First-principles data

With r2SCAN meta-GGA, we obtain for RbZnCO₃F (#187) a heat of formation of -1.80 eV/atom.
With r2SCAN meta-GGA, we obtain for Ga2AlBN4 (P3m1) (remark: doubtful: it includes the strain energy of another functional's geometry) a heat of formation of -0.79 eV/atom.
Calculations on Co3PO4F3 (R3) with PBE+U yield a heat of formation of -2.08 eV/atom.
With PET-OMAD-S (machine-learned potential), we obtain for Ta₄NbC₅ (#12) a heat of formation of -0.68 eV/atom.
Calculations on Ga₆P₅As (#146) with DFT (PBE) yield a heat of formation of -0.40 eV/atom.
Calculations on BaSrZr₂O₆ (#65) with SevenNet-0+D3(BJ) (machine-learned potential) yield a heat of formation of -3.34 eV/atom.
With PET-OMAD-S (machine-learned potential), we obtain for K₆ZnS₄ (#186) a heat of formation of -1.10 eV/atom.
Calculations on PbSi₅Ge₅C (#8) with revPBE yield a heat of formation of 0.20 eV/atom.
With MACE-MPA-0 (machine-learned potential), we obtain for MgSiP2 (P3m1) a heat of formation of -0.26 eV/atom.
Calculations on ZnSnCSe (#24) with PBE+D3 yield a heat of formation of 0.26 eV/atom.
Calculations on HfV₃Si₄ (#6) with rev-vdW-DF2 yield a heat of formation of -0.44 eV/atom.
With r2SCAN+rVV10, we obtain for Hf₃SnO₈ (#221) a heat of formation of -3.35 eV/atom.
With PBE+D3, we obtain for AlBP₂ (#1) (P1 order) a heat of formation of -0.31 eV/atom.
Calculations on HfWTi₂O₈ (#25) with DFT (PBEsol) yield a heat of formation of -2.77 eV/atom.
Experimentally, HAlO2 (boehmite, Cmcm) has a formation enthalpy of -990.4 kJ/mol (298.15 K). With revPBE, we obtain for delta-HAlO₂ (#58) (remark: doubtful: it includes the strain energy of another functional's geometry) a heat of formation of -2.08 eV/atom.
Experiment gives CoTi (Pm-3m) a formation enthalpy of -82.6 kJ/mol, or -0.428 eV/atom (298 K, direct synthesis calorimetry). Calculations on B2 CoTi (#221) with PW91 yield a heat of formation of -0.41 eV/atom.
With DFT (PBE), we obtain for WReS4 (P-6m2) (remark: doubtful: it includes the strain energy of another functional's geometry) a heat of formation of -0.53 eV/atom.
Calculations on Sn4GePb7 (Cm) with SevenNet-0 (machine-learned potential) yield a heat of formation of 0.20 eV/atom.
Calculations on Sn₂SSe (#166) with DFT-LDA yield a heat of formation of -0.43 eV/atom.
With DFT (PBEsol), we obtain for In₂GaAlSe₆ (#187) a heat of formation of -0.46 eV/atom.
With DFT (PBEsol), we obtain for HfTiTa₂O₈ (#21) a heat of formation of -2.96 eV/atom.
Calculations on Mo4S3Se5 (P3m1) (P3m1 order with 30% unlike pairs) with DFT-LDA (remark: doubtful: it includes the strain energy of another functional's geometry) yield a heat of formation of -0.86 eV/atom.
Calculations on Sc₃NiC₄ (#71) with PET-OMat-S (machine-learned potential) yield a heat of formation of -0.49 eV/atom.
With PET-OMat-S (machine-learned potential), we obtain for Li₂Cu₂WS₄ (#121) a heat of formation of -0.46 eV/atom.
With LAK, we obtain for K3NaTe2O8 (P-3m1) a heat of formation of -1.62 eV/atom.
With MACE-MPA-0 (machine-learned potential), we obtain for CdZn₃O₄ (#215) a heat of formation of -1.44 eV/atom.
In experiments on TiB (Pnma), the formation enthalpy is -38.3 kcal/mol, or -0.83 eV/atom (298 K, high-temperature equilibrium). Calculations on FeB-type TiB with PW91 yield a heat of formation of -0.83 eV/atom.
With DFT (PBE), we obtain for Al4PAs2Sb (Aem2) (remark: doubtful: it includes the strain energy of another functional's geometry) a heat of formation of -0.43 eV/atom.
Calculations on Hf₃Co₃GeSi₂ (#189) with DFT (PBE) yield a heat of formation of -0.73 eV/atom.
Calculations on AuNiSn₂ (#164) with PET-OMat-S (machine-learned potential) yield a heat of formation of -0.23 eV/atom.
Calculations on SnGe₂N₄ (#160) with PET-MAD-S 1.6 (machine-learned potential) yield a heat of formation of 0.03 eV/atom.
Calculations on BiP6 (C2/m) with DFT (PBEsol) yield a heat of formation of 0.14 eV/atom.